Computed values

We ran MS2 on LiMgAs (space group F-43m) (-0.75% uniaxial strain along [001]) and found that its volume is 19.4 Å³/atom.
When RbLiS (P4/nmm) is measured, the volume is 23.67 Å³/atom (diffraction). We ran PBE on hexagonal RbLiS (space group P6_3/mmc) and found that its volume is 25.6 Å³/atom.
We ran PET-MAD-S 1.6 (machine-learned potential) on layered perovskite Sr2MoO4 (space group I4/mmm) (+1.2% uniaxial strain along [110]) and found that its volume is 14.1 Å³/atom.
We ran PBE on orthorhombic Ta2Ni3P4 (space group Cmce) and found that its volume is 13.0 Å³/atom.
We ran rSCAN on tetragonal InLiO (space group P4/mmm) and found that its volume is 13.3 Å³/atom.
We ran MACE-MPA-0 (machine-learned potential) on monoclinic Zn2GaAl3O8 (space group Cm) and found that its volume is 10.4 Å³/atom.
When tetragonal Nd2MnO4 (space group I4/mmm) is calculated with PBE, the volume is 13.8 Å³/atom.
We ran PET-OMat-S (machine-learned potential) on hexagonal Zn2SSe (space group P6_3mc) (ε_biax = +1% in the (0001) plane) and found that its volume is 22.2 Å³/atom.
We ran r2SCAN on tetragonal Zn3SSe2 (space group I-4m2) and found that its volume is 21.6 Å³/atom.
We ran PET-OMat-S (machine-learned potential) on tetragonal Ba2TiSnO6 (space group P4/mmm) (ε_biax = -2.4% in the (100) plane) and found that its volume is 13.5 Å³/atom.
We ran PBE+U on orthorhombic BaSrHf2O6 (space group Cmmm) and found that its volume is 14.5 Å³/atom.
When trigonal SnGeSSe (space group P3m1) is calculated with PBE, the volume is 26.6 Å³/atom.
When orthorhombic LiMnZrF7 (space group Cmcm) is calculated with PBE+U, the volume is 14.8 Å³/atom.
When tetragonal TaP (space group I4_1md) is calculated with MACE-MPA-0 (machine-learned potential), the volume is 15.5 Å³/atom.
We ran CHGNet 0.3.0 (machine-learned potential) on ZrWMo4N6 (space group P3m1) (-3% uniaxial strain along [1-100]) and found that its volume is 10.5 Å³/atom.
We ran MACE-MPA-0+D3(BJ) (machine-learned potential) on wurtzite-derived ZnSiN2 and found that its volume is 10.4 Å³/atom.
We ran GFN1-xTB (tight binding) on Co3Ni2Si10 (space group C2/m) and found that its volume is 14.1 Å³/atom.
When SrCd2Sb2 (P-3m1) is measured, the volume is 30.04 Å³/atom (diffraction). When trigonal SrCd2Sb2 (space group P-3m1) is calculated with r2SCAN, the volume is 30.9 Å³/atom.
We ran PBE on V2Rh2Pd (space group Cmcm) and found that its volume is 14.1 Å³/atom.
When AlIn2GaO6 (space group R3) is calculated with PBE, the volume is 11.2 Å³/atom.
When Bi2Sb2SeTe5 (space group R3m) is calculated with PBE+D3(BJ), the volume is 31.6 Å³/atom.
When trigonal InGa2As3 (space group P3m1) is calculated with PBE, the volume is 25.7 Å³/atom.
When rhombohedral MnFeCo3Ni3 (space group R-3m) (ε_biax = -0.75% in the (0001) plane) is calculated with MACE-MPA-0 (machine-learned potential), the volume is 11.2 Å³/atom.
When rhombohedral InAlAsBi (space group R3m) is calculated with PBEsol, the volume is 29.9 Å³/atom.
When trigonal HgZnTe2 (space group P3m1) is calculated with PBEsol+U, the volume is 31.4 Å³/atom.
When rhombohedral Ge3Si7 (space group R3m) (ε_biax = +2% in the (0001) plane) is calculated with PET-OMAD-S (machine-learned potential), the volume is 21.4 Å³/atom.
We ran r2SCAN on trigonal Hg4SSe3 (space group P3m1) and found that its volume is 28.8 Å³/atom.
We ran rigid-ion Morse (force field) on trigonal Sr3ZrTi2O9 (space group P-3m1) (-3% strain applied along the [0001] axis) and found that its volume is 12.6 Å³/atom.
We ran BLYP on cubic Sn5C3 (space group P-43m) and found that its volume is 22.9 Å³/atom.
Experimentally, Fe (Im-3m) has a volume of 11.76 Å³/atom (298 K, diffraction). When bcc Fe (space group Im-3m) is calculated with r2SCAN, the volume is 11.8 Å³/atom.
In the lab, Ge (Fd-3m) shows a volume of 22.64 Å³/atom (298 K, diffraction). We ran LAK on diamond-cubic Ge and found that its volume is 24.3 Å³/atom.
When tetragonal ZnSn3O4 (space group P4mm) (under 3 GPa pressure) is calculated with PET-OMAD-S+D3(BJ) (machine-learned potential), the volume is 14.7 Å³/atom.